Computed values

Y4CoGa12 (Im-3m, No. 229), temperature: 1200
functional: PET-MAD, by classical dynamics
mean CLTE, 300 K to 1200 K (MD, universal potential): 19.7 10⁻⁶/K

MnFe2 (Cmcm, No. 63)
functional: DFT-r2SCAN
density: 7.20 g/cc
energy relative to the most stable decomposition products: 100 meV per atom
E_coh: 4.09 eV atom⁻¹
N(EF): 0.29 per eV per atom

MnP-type iridium monosilicide
functional: r2SCAN+rVV10
total magnetic moment per atom: 0.00 μB/atom

Nb4B3C2 (Cmcm, No. 63)
functional: DFT-r2SCAN
density: 7.42 g/cc
energy relative to the most stable decomposition products: -2 meV per atom
E_coh: 7.38 eV atom⁻¹
N(EF): 0.18 per eV per atom

bismuth triazide(102) slab (P-1, No. 2)
functional: DFT-r2SCAN
specific surface energy: 0.21 J m⁻²

silicon monosulfide (Cmc21, No. 36)
functional: DFT-HSE06
calculated smallest direct band-gap energy Eg,dir: 1.13 eV

ScNi2Ga (Fm-3m, No. 225)
functional: r2SCAN+rVV10
density: 7.26 g/cc
energy relative to the most stable decomposition products: 22 meV per atom
E_coh: 4.84 eV atom⁻¹
N(EF): 0.57 per eV per atom

CsGaTe2 (I-42d, No. 122), non-spin-polarized
functional: DFT-r2SCAN
bulk modulus K: 20 GPa

PbFCl-type zirconium oxysulfide
functional: HSE06+D3
E_form: -2.79 eV atom⁻¹

Nb11W5 (Pm-3m, No. 221)
functional: DFT-r2SCAN
bulk modulus K: 213 GPa

hexagonal magnesium boron nitride
functional: r2SCAN+rVV10
mean atomic volume: 12.3 Å^3/atom
expt.: volume = 12.46 Å³/atom (diffraction)

Mg5Se4S(100) slab (Cmc21, No. 36)
functional: DFT-r2SCAN
specific surface energy: 0.53 J m⁻²